Computed values

| compound | symmetry | system | experiment | theory | remark | result |
|---|---|---|---|---|---|---|
| VW$_{4}$NbC$_{6}$ | P$\bar{6}$m2 | - | - | PBEsol | doubtful | c-axis ρ$_{e}$-ph at 300 K 101.3 μΩ-cm; dimensionless electron–phonon coupling λ$_{el}$-ph 0.405 |
| Al$_{3}$Sc$_{2}$GaN$_{6}$ | P3m1 | - | - | r²SCAN | - | bulk modulus K 244 GPa |
| B2 RuTi | - | under uniaxial strain of -3% in the [111] direction | - | PBEsol+DMFT | - | maximum PM-phase persistent d-shell moment 0.064 μB; maximum equal-time d-shell moment 1.557 μB; quasiparticle mass enhancement factor m*/m$_{b}$ 1.114 |
| SnCu$_{4}$GeS$_{6}$ | Cm | - | - | r²SCAN | - | volume per atom 19.1 Å^3/atom |
| Ag3PS4 | P-43m | +1.5% biaxial strain in the (111) plane, other dimensions held | - | HSE06 | without LO-TO splitting | top zone-centre optical mode 493 1/cm |
| Zr6Al2GaC3 | C2/m | -2% biaxial strain in the (001) plane | - | r²SCAN | - | lowest zone-center optical phonon frequency (negative if imaginary) 91.25 1/cm |
| RhMgN | P4$_{2}$/mmc | - | - | MS-B86bl | - | volume per atom 13.5 Å^3/atom |
| AlLaSe$_{2}$ | Pmn2$_{1}$ | - | - | mBEEF | - | ΔH$_{f}$ -1.41 eV atom⁻¹ |
| HfSnPtSe6 | R3 | +1.2% biaxial strain in the (0001) plane | - | LDA | - | calculated smallest valence-to-conduction band gap at the same k-point 0.859 eV |
| Pd$_{5}$CuTi$_{2}$ | I4/mmm | - | - | CHGNet 0.3.0 (machine-learned potential) | without LO-TO splitting | top zone-centre optical mode 186 1/cm |
| AlInLi$_{2}$SeS$_{3}$ | P1 | under biaxial strain of +1.6% in the (001) plane, other dimensions fixed | - | HSE06 | - | lowest zone-center optical phonon frequency (negative if imaginary) 92.23 1/cm |
| AlSiP | P3m1 | under uniaxial strain of -3% in the [0001] direction | - | DD-PBE0 | - | calculated energy band gap 1.35 eV |
| ZrAg$_{3}$LiSe$_{4}$ | P$\bar{4}$3m | - | - | LDA+U | - | electron effective mass m* 0.23 m_0 |
| ZnLi$_{2}$SiTe$_{4}$ | I$\bar{4}$2m | - | - | LAK | doubtful | hole eff. mass (directional harmonic avg.) 0.881 m_0 |
| W$_{4}$InAlCu$_{2}$O$_{16}$ | C2 | - | - | r²SCAN | - | volume per atom 11.1 Å^3/atom |
| Al$_{2}$PtHf$_{6}$ | P$\bar{6}$2m | at 2 GPa | - | r²SCAN | without LO-TO splitting | top zone-centre optical mode 326 1/cm |
| AuCuCa$_{2}$O$_{4}$ | P4/mmm | - | - | HISS | - | lowest zone-center optical phonon frequency (negative if imaginary) -76.52 1/cm |
| Ba2LaNbO6 | C2/m | - | - | DD-RSH-CAM+SOC | - | calculated energy band gap 5.77 eV |
| WPd3 | I4/mmm | -1% uniaxial strain along [110] | - | HSE06 | - | volume per atom 14.6 Å^3/atom |
| PtLaAsO$_{6}$ | P312 | - | - | vdW-DF-cx | - | volume per atom 13.2 Å^3/atom |
| TlKRb$_{2}$I$_{4}$ | P2/m | - | - | LAK | - | calculated smallest valence-to-conduction band gap at the same k-point 3.920 eV |
| Zn$_{2}$ScSbO$_{6}$ | R3 | - | - | PBEsol | - | orientationally averaged electronic relative permittivity ε$_{r}$,∞ 4.706; orientationally averaged refractive index in the long-wavelength limit 2.169; signed birefringence (n$_{ε}$ − n$_{ω}$) -0.035 |
| Sn2SiC | P3m1 | +2% uniaxial strain along [0001] | - | PBEsol | without LO-TO splitting | top zone-centre optical mode 516 1/cm |
| AlBP$_{2}$ | P$\bar{4}$m2 | -0.5% biaxial strain parallel to (001) | - | r²SCAN | - | lattice constant a 3.470 Å; cell length c 5.225 Å; volumetric mass density 2.633 g/cm^3; mean nearest-neighbour distance 2.114 Å; shortest center-to-vertex distance in the B coordination polyhedron 2.050 Å; largest B–ligand distance in the first coordination shell 2.050 Å |
| AlGa$_{2}$CdBa | I$\bar{4}$m2 | - | - | PET-MAD-S 1.6 (machine-learned potential) | - | ΔH$_{f}$ -0.43 eV atom⁻¹ |
| ZnAsSe | P-3m1 | - | - | PET-MAD-S 1.6 (machine-learned potential) | - | volume per atom 25.9 Å^3/atom |
| PbBaF$_{2}$Br$_{2}$ | P4mm | - | - | MS1 | - | volume per atom 24.3 Å^3/atom |
| AlAuTa | P6$_{3}$/mmc | - | - | LDA | doubtful: it includes the strain energy of another functional's geometry | ΔH$_{f}$ -0.23 eV atom⁻¹ |
| pyrite-type SiO$_{2}$ | - | at 6 GPa | SiO2 (P3221) at ambient pressure: volume 12.56 Å³/atom (diffraction) | vdW-DF3-opt1 | - | volume per atom 7.3 Å^3/atom |
| Zn$_{4}$CaSe$_{4}$Te | Imm2 | shear strain of +3% between the [100] and [010] directions | - | PBEsol | without LO-TO splitting | top zone-centre optical mode 273 1/cm |
| GaZnAu$_{2}$Pb | P3m1 | - | - | vdW-DF2 | doubtful: it relaxed to a cell whose proportions differ from the given one's by over 8% | D(E) averaged from about 0.2 eV below to about 0.2 eV above E$_{F}$ 0.475 states/eV per atom |
| CaMgPd2Al2 | P-3m1 | - | - | GAM | doubtful: it relaxed to a cell whose proportions differ from the given one's by over 8% | ΔH$_{f}$ -0.34 eV atom⁻¹ |